Calculated properties

According to r2SCAN, TiPd2Ag4 in C2/m ([010] axis strained by +1%, remaining dimensions unchanged) has an average nearest-neighbor distance of 2.727 Å, a distance from palladium to the closest atom in its first coordination shell of 2.662 Å and a maximum first-shell bond length around palladium of 3.140 Å.

According to HSE06, TaVP2O10 in P4mm (under 6 GPa) has a threshold energy for strong absorption (10 per micrometer) of 3.694 eV, a reflectivity at 589 nm of 11.14 %, a RI at 589 nm of 2.002, an absorption index k at 589 nm of 0.000, a RI at 193 nm of 2.033 and an absorption index k at 193 nm of 0.343.

At the SCAN level, TiZr3Co4 in Pmmm shows an electronic DOS in a window of about ±0.2 eV centered on the Fermi energy of 1.118 states/eV per atom.

According to PBEsol, Sb2S2Se in Immm has a ΔEf of -0.21 eV atom⁻¹.

At the LDA level, orthoenstatite-type MgGeO3 ((001) in-plane biaxial strain of -1.5%) shows a conduction-band effective mass of 0.36 m₀.

At the HSE06 level, KScS2 in P63/mmc shows a calculated Eg of 2.83 eV.

At the PET-OMat-S (machine-learned potential) level, Sc2Ni6B in Fm-3m (remark: without LO-TO splitting) shows a highest optical phonon frequency at Γ of 594 cm^-1.

At the HSE06 level, Sr2LaTaO6 in C2/m shows a calculated Eg (direct) of 5.434 eV and a directionally averaged hole effective mass (harmonic mean) of 2.998 m₀.

At the LAK level, Hf4MgC2As in P-6m2 (+1.6% uniaxial strain along [0001]) shows an electronic DOS in a window of about ±0.2 eV centered on the Fermi energy of 0.474 states/eV per atom.

Measurements on CS14 (R-3m) at ambient pressure find a = 10.668, c = 11.551 Å (diffraction). At the r2SCAN+D3(BJ) level, CS14 in R-3m (under 1.5 GPa) shows a lattice parameter along the a axis of 10.39 Å, a unit-cell edge length c of 11.17 Å, a density ρ of 2.200 g/cm^3, an average nearest-neighbor distance of 1.953 Å, a distance from carbon to the closest atom in its first coordination shell of 1.551 Å and a maximum first-shell bond length around carbon of 1.551 Å.

In experiments on BiOBr (P4/nmm), the volume is 20.64 Å³/atom (diffraction). At the HSE06+D3 level, tetragonal BiOBr in P4/nmm shows a cell volume per atom of 21.5 Å^3/atom.

According to r2SCAN+D4, NiAs-type BaO in P63/mmc (-3% biaxial strain in the (10-10) plane) (remark: doubtful) has a directionally averaged hole effective mass (harmonic mean) of 0.940 m₀.

At the MACE-MPA-0 (machine-learned potential) level, La3Al15Hf5O37 in Cc shows a ΔEf of -3.24 eV atom⁻¹.

At the PET-OMAD-S (machine-learned potential) level, RbBaP in F-43m shows a bulk modulus K of 20 GPa.

According to r2SCAN, Al5N3P2 in I4/mmm has a ΔEf of -0.52 eV atom⁻¹.

According to LDA, Cs2N3Br in P4/mbm has a calculated Eg (direct) of 3.833 eV.

According to LDA, WCl6 in R-3 (at 1.5 GPa) has a calculated Eg (direct) of 1.584 eV.

At the EAM (force field) level, TiMoCo10 in R-3 shows an arithmetic mean of the Voigt and Reuss shear moduli of 39.94 GPa, an aggregate Young's modulus Y (VRH) of 110.6 GPa, a single-crystal elastic constant C11 of 216.4 GPa, a single-crystal elastic constant C12 of 162.2 GPa, a single-crystal elastic constant C13 of 99.65 GPa and a single-crystal elastic constant C33 of 286.2 GPa.

According to PBEsol, CdIrSn2 in Cmcm has a reflectivity at 589 nm of 54.36 %, a RI at 589 nm of 3.583, an absorption index k at 589 nm of 3.224, a RI at 193 nm of 0.986 and an absorption index k at 193 nm of 2.368.

According to TASK, Rb2ZrI3Br3 in R-3m (under 3 GPa) has a calculated Eg of 2.46 eV.

At the HSE06 level, Y3MnAl3SiGe in P-6 (alternating spin-up and spin-down (10-10) planes) shows a calculated Eg of 0.00 eV.

At the GFN1-xTB (tight binding) level, SnGe in Amm2 (-1.5% uniaxial deformation along [100]) shows a strain energy of 1.660 meV per atom and a longitudinal stress in uniaxial tension (+) or compression (−) of -1.653 GPa.

According to r2SCAN, Ga2Sb2NP3 in P3m1 has a cell volume per atom of 22.0 Å^3/atom.

At the PBEsol level, SrMgAl4 in F-43m shows a wavenumber of the lowest-lying optical phonon at the Brillouin zone centre (negative if imaginary) of 138.9 cm^-1.

At the AM05 level, Ca2MgHgAs4 in I-4m2 (on the lattice of Ba2MgHgAs4) shows an electronic DOS in a window of about ±0.2 eV centered on the Fermi energy of 0.303 states/eV per atom.

At the HSE06+D3(BJ) level, C8H4N2S2 in P21/c (remark: doubtful) shows a conduction-band effective mass of 5.81 m₀.

According to rSCAN, In5Ga3Se8 in P3m1 has a calculated Eg of 0.86 eV.

At the vdW-DF-cx level, MgZrPdCd in F-43m shows a cell volume per atom of 18.6 Å^3/atom.

According to LDA, CoNiCl6 in R-3m (remark: doubtful: it includes the strain energy of another functional's geometry) has a relative energy E_rel (reference: P-31m ordering) of 1.054 meV per atom.

According to HSE06, Ga4GeSb2Te in Fmm2 (I-42m configuration) has a calculated Eg of 0.80 eV.

According to PBEsol, Y2Co2CIn2 in C2/m has a cell volume per atom of 18.0 Å^3/atom.

At the PET-OMat-S (machine-learned potential) level, Ca2LiAuIn4 in Amm2 shows a ΔEf of -0.45 eV atom⁻¹.